TaLaO4 [No. 61], -2.4% equibiaxial strain in (001) by r²SCAN+SOC -> atomic volume 14 Å^3/atom [experimental value: unstrained TaLaO4 (Pbca): volume = 13.66 Å³/atom (diffraction)]
Zn2Au9 [No. 12] by r²SCAN -> ρ_calc 16.96 g/cc, mean NN distance 2.809 angstrom, a 14.58 angstrom, unit-cell parameter b 4.100 angstrom, c 6.534 angstrom, ∠(a, c) of the conventional cell 107.4 °
KO2I [No. 15] by MACE-MPA-0 (machine-learned potential) (remark: without LO-TO splitting) -> ω_max(Γ) 658 1/cm
C5H9F4Hg2NO2 [No. 1] by rVV10 -> formation energy -0.7 eV atom⁻¹
VAl2Mo2C5 [R3m] by SevenNet-0 (machine-learned potential) -> atomic volume 10 Å^3/atom
CdPd3 [No. 194] by OFR2 -> electronic DOS in a window of about ±0.2 eV centered on the Fermi energy 0.997 states/eV per atom
Ti4PtNiAl6 [Imm2], -0.5% biaxial strain in the (001) plane by EAM (force field) -> atomic volume 16 Å^3/atom
TiPb2O4 [No. 139], at 12 GPa by LDA -> theoretical Eg (direct) 1.311 eV
BiInCs2I6 [No. 146] by PBEsol (remark: doubtful: the cell's symmetry or starting geometry may have kept it from a lower structure) -> orientationally averaged effective hole mass (harmonic average) 0.056 m_0
Fe3Sn [P63/mmc], -0.5% biaxial strain in the (10-10) plane by HSEsol -> net magnetization 2.1 μB/atom [experimental value: Fe3Sn (P63/mmc): net moment = 1.7 μB/atom (at 2 K, by SQUID magnetometry, on a single crystal)]
ScRh4In3 [Pmmm] by CHGNet 0.3.0 (machine-learned potential) -> atomic volume 17 Å^3/atom
CdI2-type TiTe2 by rVV10 -> atomic volume 28 Å^3/atom [experimental value: volume = 26.76 Å³/atom (diffraction)]
CoNiAgCu [Pmm2], -0.5% uniaxial strain along [001] by LDA -> atomic volume 12 Å^3/atom
GaAuPdBa [No. 160] by optPBE-vdW -> formation energy -0.7 eV atom⁻¹
YTeSe2O [No. 129], constrained to the LaTeSe2O lattice by SCAN -> electronic DOS in a window of about ±0.2 eV centered on the Fermi energy 0.152 states/eV per atom
AlMn3Te6 [No. 6], at 1.5 GPa by HSE06 -> maximum spin magnetic moment on a single atom 4.189 Bohr magnetons
Nb2Mg3O8 [No. 12] by r²SCAN -> a 10.47 angstrom, unit-cell parameter b 6.064 angstrom, c 5.161 angstrom, ρ_calc 4.215 g/cc, mean NN distance 1.908 angstrom, ∠(a, c) of the conventional cell 111.6 °
CO2 [No. 64], at 1 GPa by rVV10 -> orientationally averaged effective hole mass (harmonic average) 2.521 m_0
KGeBiI6 [No. 149] by HSE06 -> theoretical Eg (direct) 3.066 eV
AlYAg2 [Fm-3m] by LDA -> electronic DOS in a window of about ±0.2 eV centered on the Fermi energy 0.354 states/eV per atom, average band velocity magnitude at EF 6.971 10⁵ m/s, polycrystalline shear modulus in the Voigt-Reuss-Hill approximation 23.90 GPa, polycrystalline Young's modulus (Hill) 66.95 GPa, second-order elastic constant C11 135.5 GPa, second-order elastic constant C12 100.9 GPa
I3F [No. 36] by HSE06+D3 -> theoretical Eg (direct) 2.389 eV, orientationally averaged effective hole mass (harmonic average) 2.394 m_0
Zn3Ti2Zr [No. 123] by PBEsol+DMFT -> largest long-lived d-shell local moment in the paramagnetic state 0.174 Bohr magnetons, maximum equal-time d-shell moment 1.737 Bohr magnetons, mass enhancement factor 1.188
Rh2Co3 [Fmmm], at 5 GPa by PBEsol -> theoretical Eg 0.0 eV
Al2Ir2FeMnTi2 [No. 115], constrained to the Hf2MnFeIr2Al2 lattice by PBEsol -> mean NN distance 2.651 angstrom, mean distance between the titanium site and the 8 closest atoms 2.655 angstrom